MS2 run on TiTaVSi6 (P2) (remark: doubtful: it includes the strain energy of another functional's geometry) finished: heat of formation = -0.37 eV atom⁻¹
r2SCAN run on ScInAl2N4 (P3m1, no. 156) finished: heat of formation = -1.20 eV atom⁻¹
PET-OMAD-S (machine-learned potential) run on Mo3NbS8 (P-6m2, no. 187) (remark: doubtful: it includes the strain energy of another functional's geometry) finished: heat of formation = -1.00 eV atom⁻¹
LDA run on Pb2ZnF6 (Immm, no. 71) (remark: doubtful: it includes the strain energy of another functional's geometry) finished: heat of formation = -2.40 eV atom⁻¹
MACE-MPA-0+D3(BJ) (machine-learned potential) run on Ga2AlBN4 (Pmm2, no. 25) finished: heat of formation = -0.38 eV atom⁻¹
r2SCAN run on Ru3Pt (Pmm2, no. 25) finished: heat of formation = 0.05 eV atom⁻¹
PBE run on NiSi2 (Fm-3m) finished: heat of formation = -0.34 eV atom⁻¹ [experiment: formation enthalpy = -94.2 kJ/mol (298 K)]
PBEsol run on Li4RhH4 (I4/m, no. 87) finished: heat of formation = -0.44 eV atom⁻¹
MS2 run on K2CaH2I2 (P4/mmm, no. 123) (remark: doubtful: it includes the strain energy of another functional's geometry) finished: heat of formation = -1.09 eV atom⁻¹
PET-OMAD-S (machine-learned potential) run on HfNbN2 (I41/amd, no. 141) finished: heat of formation = -1.57 eV atom⁻¹
LDA run on Zr2GeSiO8 (Cmm2, no. 35) (remark: doubtful: it includes the strain energy of another functional's geometry) finished: heat of formation = -3.05 eV atom⁻¹
r2SCAN run on α-cristobalite GeO2 (P41212) (remark: doubtful: it includes the strain energy of another functional's geometry) finished: heat of formation = -1.71 eV atom⁻¹ [experiment: GeO2 (phase not stated): formation enthalpy = -558 kJ/mol (298 K)]
PW91 run on YAlN2 (R-3m, no. 166) finished: heat of formation = -1.51 eV atom⁻¹
LDA run on Co2GeSi (P21, no. 4) (remark: doubtful: it includes the strain energy of another functional's geometry) finished: heat of formation = -0.47 eV atom⁻¹
SevenNet-l3i5 (machine-learned potential) run on ScGaAlN3 (Cmcm, no. 63) finished: heat of formation = -1.01 eV atom⁻¹
r2SCAN+D3(BJ)-ATM run on NbCl5 (Cmcm) finished: heat of formation = -1.08 eV atom⁻¹ [experiment: NbCl5 (C2/m): formation enthalpy = -797.7 kJ/mol (at 298 K)]
MACE-MPA-0 (machine-learned potential) run on TiCrN2 (P4/mmm, no. 123) finished: heat of formation = -1.08 eV atom⁻¹
PBEsol run on RbVF3 (Pm-3m, no. 221) finished: heat of formation = -2.61 eV atom⁻¹
SevenNet-l3i5 (machine-learned potential) run on SnGe3Te4 (Pm, no. 6) (remark: doubtful: it includes the strain energy of another functional's geometry) finished: heat of formation = -0.10 eV atom⁻¹
r2SCAN run on PbRuSe4 (Cmmm, no. 65) (remark: doubtful: it includes the strain energy of another functional's geometry) finished: heat of formation = -0.01 eV atom⁻¹
PBE+D3(BJ) run on WMo3S8 (P-6m2, no. 187) finished: heat of formation = -1.01 eV atom⁻¹
rVV10 run on GaAlNSb (R3m, no. 160) finished: heat of formation = -0.10 eV atom⁻¹
LAK run on HfTa2C2Si (P3m1, no. 156) (remark: doubtful: it includes the strain energy of another functional's geometry) finished: heat of formation = -0.57 eV atom⁻¹
PBE run on LiLaMo2O8 (I-4, no. 82) (remark: doubtful: it includes the strain energy of another functional's geometry) finished: heat of formation = -2.41 eV atom⁻¹
r2SCAN+rVV10 run on LaLuTa2O8 (C2, no. 5) (remark: doubtful: it includes the strain energy of another functional's geometry) finished: heat of formation = -3.59 eV atom⁻¹
optB88-vdW run on SnCuO2 (P4mm) finished: heat of formation = -1.05 eV atom⁻¹
PBE run on PrMn4Fe2Ge6 (Cmm2) finished: heat of formation = -0.25 eV atom⁻¹
PBEsol run on HfMoSi (F-43m, no. 216) (remark: doubtful: it includes the strain energy of another functional's geometry) finished: heat of formation = 0.35 eV atom⁻¹
PET-OMAD-S (machine-learned potential) run on ZnTiPt2 (Fm-3m) finished: heat of formation = -0.73 eV atom⁻¹
PBEsol run on Fe4Co3Ni (Cmmm, no. 65) (remark: doubtful: it includes the strain energy of another functional's geometry) finished: heat of formation = 0.01 eV atom⁻¹
MACE-MPA-0 (machine-learned potential) run on YAg5 (P6/mmm, no. 191) finished: heat of formation = -0.11 eV atom⁻¹
PBE run on copper dialuminide (I4/mmm, no. 139) finished: heat of formation = -0.09 eV atom⁻¹ [experiment: CuAl2 (θ, I4/mcm): formation enthalpy = -40.2 kJ/mol, or -0.139 eV/atom]